Q: What does r²SCAN give for V<sub>5</sub>Si<sub>3</sub>N [#193]?
A: The shear modulus is 140 GPa and the Young's modulus is 346 GPa.

Q: What does r²SCAN give for MgSeO3 [Pnma]?
A: The density is 4.42 g/cm³, the energy above competing phases is 37 meV/atom and the cohesive energy is 4.31 eV/atom.

Q: What does r²SCAN give for Sc<sub>3</sub>CrC<sub>4</sub> [#71]?
A: The density is 4.23 g/cm³, the energy above competing phases is -32 meV/atom, the cohesive energy is 6.30 eV/atom and the states at Fermi level is 0.07 per eV per atom.

Q: What does r²SCAN give for the (1 1 0) surface plane of K<sub>2</sub>Se<sub>3</sub> [#36]?
A: The surface energy is 0.20 J/m2.

Task: estimate the HSE06+D3 result for CdGa<sub>4</sub>As<sub>4</sub>S [#160].
Answer: volume 22.5 Å³/atom

Q: What does r²SCAN+U give for MgMo<sub>2</sub>O<sub>4</sub> [#227]?
A: The volume is 12.1 Å³/atom.

When CoTiO3 (R-3) is measured, the volume is 10.27 Å³/atom (diffraction).
Q: What does r²SCAN give for ilmenite CoTiO<sub>3</sub>?
A: The volume is 10.2 Å³/atom.

Q: What does UppASD on a fit to orders in HSE06 give for AgFe<sub>2</sub>AlTe<sub>4</sub> [#121]?
A: The Néel temperature that the spin dynamics takes is 279 K.